{"formula": "trigonal ZrHf2CN2", "sg": "P-3m1", "case": "+3% axial strain in the [0001] direction", "xc": "DFT (PBEsol)", "lattice constant a [Å]": 3.196, "lattice constant c [Å]": 8.120, "density [g/cm³]": 11.29, "mean distance to the nearest neighbour [Å]": 2.284, "shortest distance from N to its first shell of neighbours [Å]": 2.284, "longest distance from N to its first shell of neighbours [Å]": 2.301}
{"formula": "H2ZrTeO6", "sg": "R-3", "case": "at 8 GPa", "xc": "r2SCAN meta-GGA", "lattice constant a [Å]": 4.607, "lattice constant c [Å]": 14.46, "density [g/cm³]": 5.939, "mean distance to the nearest neighbour [Å]": 1.539, "shortest distance from H to its first shell of neighbours [Å]": 1.424, "longest distance from H to its first shell of neighbours [Å]": 1.424}
{"formula": "orthorhombic InBN2", "sg": "Pmn2_1", "xc": "DFT (PBEsol)", "lattice constant a [Å]": 2.966, "lattice constant b [Å]": 5.655, "lattice constant c [Å]": 4.679, "density [g/cm³]": 6.502, "mean distance to the nearest neighbour [Å]": 1.701}
{"formula": "monoclinic CoFe3S2Se2", "sg": "Pm", "case": "-3% axial strain in the [100] direction", "xc": "DFT (PBEsol)", "lattice constant a [Å]": 4.965, "lattice constant b [Å]": 3.318, "lattice constant c [Å]": 6.336, "density [g/cm³]": 7.232, "mean distance to the nearest neighbour [Å]": 2.194, "shortest distance from Co to its first shell of neighbours [Å]": 2.194}
{"formula": "orthorhombic TiVO4 (titanium vanadium oxide)", "sg": "Cmmm", "xc": "DFT (PBEsol)", "lattice constant a [Å]": 6.441, "lattice constant b [Å]": 6.502, "lattice constant c [Å]": 2.877, "density [g/cm³]": 4.488, "mean distance to the nearest neighbour [Å]": 1.920}
{"formula": "monoclinic ordered Ge1.5Si1.5N4", "sg": "Pm", "case": "(001)-plane biaxial strain: -2%", "xc": "DFT (PBE)", "lattice constant a [Å]": 7.747, "lattice constant b [Å]": 2.966, "lattice constant c [Å]": 7.961, "density [g/cm³]": 4.286, "mean distance to the nearest neighbour [Å]": 1.767, "shortest distance from Si to its first shell of neighbours [Å]": 1.735}
{"formula": "rhombohedral Cs4GaNbBr12 (cesium gallium niobium bromide)", "sg": "R-3m", "case": "+0.5% axial strain in the [1-100] direction", "xc": "DFT (PBE)", "lattice constant a [Å]": 7.951, "lattice constant c [Å]": 38.98, "density [g/cm³]": 3.872, "mean distance to the nearest neighbour [Å]": 2.808, "shortest distance from Ga to its first shell of neighbours [Å]": 2.597, "longest distance from Ga to its first shell of neighbours [Å]": 2.601}
{"formula": "monoclinic TaNb2VO10 (tantalum niobium vanadium oxide)", "sg": "Pm", "case": "-0.75% axial strain in the [100] direction", "xc": "r2SCAN+D3(BJ)", "lattice constant a [Å]": 6.517, "lattice constant b [Å]": 3.756, "lattice constant c [Å]": 6.780, "density [g/cm³]": 5.780, "mean distance to the nearest neighbour [Å]": 1.816, "shortest distance from Ta to its first shell of neighbours [Å]": 1.808}
{"formula": "rhombohedral ScSbSe2Te", "sg": "R3m", "xc": "PBE+D3(BJ)", "lattice constant a [Å]": 3.979, "lattice constant c [Å]": 28.59, "density [g/cm³]": 5.745, "mean distance to the nearest neighbour [Å]": 2.793}
{"formula": "orthorhombic ordered Mg0.25Zn0.75O", "sg": "Amm2", "xc": "DFT (PBEsol)", "lattice constant a [Å]": 3.264, "lattice constant b [Å]": 7.797, "lattice constant c [Å]": 7.791, "density [g/cm³]": 4.765, "mean distance to the nearest neighbour [Å]": 1.944, "shortest distance from Zn to its first shell of neighbours [Å]": 1.940}
{"formula": "rhombohedral HgRuP2 (mercury ruthenium phosphide)", "sg": "R3m", "xc": "r2SCAN meta-GGA", "lattice constant a [Å]": 3.837, "lattice constant c [Å]": 19.46, "density [g/cm³]": 7.297, "mean distance to the nearest neighbour [Å]": 2.292, "shortest distance from Hg to its first shell of neighbours [Å]": 2.517, "longest distance from Hg to its first shell of neighbours [Å]": 2.566}
{"formula": "orthorhombic InGa3As3Bi", "sg": "Amm2", "case": "under 4 GPa", "xc": "DFT (PBEsol)", "lattice constant a [Å]": 4.100, "lattice constant b [Å]": 8.238, "lattice constant c [Å]": 11.65, "density [g/cm³]": 6.392, "mean distance to the nearest neighbour [Å]": 2.456, "shortest distance from Ga to its first shell of neighbours [Å]": 2.407}
{"formula": "rhombohedral Ti2NbTa2C5 (titanium niobium tantalum carbide)", "sg": "R3m", "case": "-3% axial strain in the [0001] direction", "xc": "DFT (PBEsol)", "lattice constant a [Å]": 3.131, "lattice constant c [Å]": 36.79, "density [g/cm³]": 9.737, "mean distance to the nearest neighbour [Å]": 2.177, "shortest distance from Ti to its first shell of neighbours [Å]": 2.159, "longest distance from Ti to its first shell of neighbours [Å]": 2.170}
{"formula": "ZnSe (zinc selenide)", "xc": "PBE+D3(BJ)", "lattice constant a [Å]": 5.650, "density [g/cm³]": 5.315, "mean distance to the nearest neighbour [Å]": 2.447, "shortest distance from Zn to another atom [Å]": 2.447, "measured": "a = 5.65 Å (zinc blende), density 5.264 g/cm³ (sphalerite)"}
{"formula": "orthorhombic In4Se3 (indium selenide)", "sg": "Pnnm", "case": "(001)-plane biaxial strain: +1.2%", "xc": "DFT (PBEsol)", "lattice constant a [Å]": 12.43, "lattice constant b [Å]": 15.04, "lattice constant c [Å]": 4.107, "density [g/cm³]": 6.024, "mean distance to the nearest neighbour [Å]": 2.724, "shortest distance from Se to its first shell of neighbours [Å]": 2.650, "measured": "In4Se3 (Pnnm): a = 12.308 Å (single crystal, single-crystal X-ray diffraction, on the paper's own axes)"}
{"formula": "monoclinic SbVSe2Te2", "sg": "P2/m", "case": "(100)-plane biaxial strain: -1%", "xc": "DFT (PBEsol)", "lattice constant a [Å]": 6.107, "lattice constant b [Å]": 3.607, "lattice constant c [Å]": 6.942, "density [g/cm³]": 6.362, "mean distance to the nearest neighbour [Å]": 2.589, "shortest distance from Se to its first shell of neighbours [Å]": 2.456}